| Formula | Symmetry | System | expt. | Method | Remark | Result |
|---|---|---|---|---|---|---|
| Li3SbO4 | P2/c | - | - | G₀W₀@r²SCAN, before the exciton | - | calculated band gap by G0W0, before the exciton 6.24 eV |
| TiIrGe | Ima2 | - | - | r2SCAN meta-GGA | the magnetic order is undecided | largest atomic moment 0.60 μB; magnetisation 0.13 T; size of the spin polarisation at Fermi level 29 %; lead of parallel spins over the best other order 3 meV per magnetic atom |
| Si (silicon) | - | - | - | AFQMC on cohesion (against r²SCAN) | - | correction by AFQMC to the cohesive energy 0.09 eV per atom |
| V3MoO6 | R3 | - | - | HSE06 hybrid DFT | - | calculated least direct gap 1.81 eV |
| Mn3CoP4 | Pm, monoclinic | - | - | r2SCAN meta-GGA | - | density 5.97 g/cm³; energy above competing phases 25 meV/atom; cohesive energy 4.04 eV/atom; states at Fermi level 0.23 per eV per atom |
| Cu2MnSn | Fm-3m | (211) surface | - | r2SCAN meta-GGA | - | surface energy 1.0 J/m2 |
| ordered Sr0.75Ca0.25S | Cmmm, orthorhombic | temperature: 300 | - | PET-OMAD, anharmonic (SCPH), on a structure that the potential relaxed and DFT didn't | - | lowest static frequency in the superlattice at 300 K by SCPH in a learned potential 50 cm⁻¹; static frequency of the softest mode that doubles the cell at 300 K by SCPH in a learned potential 61 cm⁻¹; static frequency of the lowest optical mode at Γ, if it's polar, at 300 K by SCPH in a learned potential 86 cm⁻¹; anharmonicity σ, with zero-point motion, at 300 K by SCPH in a learned potential 0.22; vibrational free energy at 300 K by SCPH in a learned potential -20.8 meV per atom; temperature from which it is stable by SCPH in a learned potential 0.0 K |
| rhombohedral Y2Fe17 | R-3m | - | - | r²SCAN+DMFT at 600 K with a fixed double counting, paramagnetic | - | paramagnet's gap by DMFT 0.0 eV; largest instantaneous local moment along one axis by DMFT 2.35 μB; paramagnet's largest lasting local moment along one axis by DMFT 1.67 μB |
| VAs2 (vanadium diarsenide) | C2/m, monoclinic | - | - | r2SCAN meta-GGA | - | net moment 0.0 μB/atom |
| chalcopyrite lithium gallium telluride | - | - | - | derived from G₀W₀@HSE06 | - | widening of HSE06's gap by G0W0 0.58 eV |
| Ca2Nb2O7 | Cmcm | - | Ca2Nb2O7 (P21): formation enthalpy -3346 kJ/mol (298.15 K) | r2SCAN meta-GGA | - | energy of formation -3.2 eV/atom |
| InAl2N3 | Cmc2_1, orthorhombic | - | - | r2SCAN meta-GGA | - | net moment 0.0 μB/atom |
| rock-salt manganese mononitride | Fm-3m, cubic | - | - | r2SCAN meta-GGA | - | calculated band gap 0.0 eV |
| CoPt3O6 | Cmmm, orthorhombic | - | - | r²SCAN+U | - | volume 11 Å³/atom |
| ordered AlAs0.75P0.25 | P-43m, cubic | - | - | r2SCAN meta-GGA | - | net moment 0.0 μB/atom |
| TiCr2Ni9 | I4/mmm, tetragonal | (001) surface plane | - | r2SCAN meta-GGA | - | surface energy 2.7 J/m2 |